Simulation summary

[DFT (PBE)] cubic CaF2 (Fm-3m, no. 225): average volume per atom = 13.9 Å³/atom [experimental value: volume 13.58 Å³/atom (diffraction)]
[DFT (PBE)] tetragonal Al2Ir (P4/mmm, no. 123), neutral antisite Ir on the Al sublattice (Ir(Al)), supercell of 24 atoms: near-Fermi-level density of states (DOS, window half-width ≈ 0.4 eV) = 0.333 states/eV per atom
[DFT (PBEsol)] AlB2-type VB2 (P6/mmm, no. 191): near-Fermi-level density of states (DOS, window half-width ≈ 0.4 eV) = 0.384 states/eV per atom
[PET-OMat-S (machine-learned potential)] monoclinic Mn2Fe2Co (C2/m, no. 12), (110) slab, 11.1 Å thick film: specific surface energy = 2.61 J/m2
[DFT (PBE)] tetragonal HfTi2N3 (I4/mmm, no. 139), (110) slab, 8.7 Å thick film: E_vac − E_F = 2.38 eV
[DFT (PBEsol)] Si3CGe2 (I-4m2), (100) surface, 5.4 Å film: E_vac − E_F = 4.98 eV
[PBE+rVV10L] 2H-WTe2, 2D sheet, 3 ML: IP = 4.67 eV
[PET-MAD-S 1.6 (machine-learned potential)] GaN, (10-10) slab, 11.2 Å thick film: specific surface energy = 1.85 J/m2
[DFT (PBEsol)] orthorhombic Al4PAs2Sb (Pmm2, no. 25), neutral antisite P on the Sb sublattice (P(Sb)), vs. pure elements, 32 atoms/cell: energy of formation = -0.92 eV
[r2SCAN+D3(BJ)-ATM+SOC] hexagonal HfC (P63mc, no. 186), N replacing C (N(C)) (site 2 of 2), substituted fraction x = 1/16 (remark: doubtful: it includes the strain energy of another functional's geometry): substitution energy = -2.49 eV
[hybrid DFT (HSE06)] monoclinic YAl4N5 (C2/m, no. 12), (100) slab, 13.0 Å thick film: IP = 6.01 eV
[DFT (r2SCAN)] trigonal PdAuCuSn2 (P3m1, no. 156): theoretical bandgap energy = 0.00 eV